PBEsol run on InAl₃P₂As₂ in No. 156, constrained to the GaAl₃P₂As₂ lattice (remark: doubtful) finished: static k value = 12
PBEsol run on Mg4CuGaO6 in P2/m (remark: doubtful) finished: static k value = 36
PBEsol run on ordered Ge₁.₅Si₁.₅N₄ in No. 146 finished: static k value = 11
PBEsol run on pyrite-type platinum diphosphide, biaxially strained by +3% in the (001) plane finished: static k value = 24
PBE+D3(BJ) run on YTeCl in No. 186 finished: static k value = 13
PBEsol run on delafossite CuAlO2 in R-3m finished: static k value = 10; vs measured: static permittivity = 5.5 (single crystal, along c, polarized infrared reflectance)
PBEsol run on Rb4GaVF12 in P-3m1, +3% uniaxial strain along [0001], other dimensions held finished: static k value = 8
PBEsol run on LaLuO₃ (lanthanum lutetium oxide) in No. 156, +1.5% biaxial strain in (0001), no Poisson relaxation finished: static k value = 24; vs measured: unstrained LaLuO3 (perovskite, Pnma): static permittivity = 22 (single crystal)
PBE run on orthorhombic magnesium germanium nitride, biaxially strained by -2.25% in the (001) plane finished: static k value = 9
PBE run on rutile-type silicon(IV) oxide, uniaxial strain ∥ [110]: +2.4% finished: static k value = 14; vs measured: unstrained SiO2 (phase not stated): static permittivity = 3.9
PBEsol run on antifluorite Na2Se in Fm-3m, -1% biaxial strain in the (110) plane finished: static k value = 7
PBEsol run on rutile TiO2 in P42/mnm (remark: doubtful) finished: static k value = 440; vs measured: static permittivity = 100 (rutile, ceramic)
PBEsol run on scheelite-type barium molybdate(VI) in No. 88 finished: static k value = 10; vs measured: static permittivity = 9.3 (ceramic, microwave frequency)
PBE run on TiPtSn in F-43m, on the lattice of TiPtGe finished: static k value = 23
PBE run on wurtzite magnesium telluride, biaxially strained by -1% in the (0001) plane finished: static k value = 8; vs measured: unstrained MgTe (β, wurtzite, P63mc): static permittivity = 6.1
PBE run on rock-salt aluminium nitride finished: static k value = 19; vs measured: AlN (wurtzite, P63mc): static permittivity = 9.14 (quoted from earlier experiment)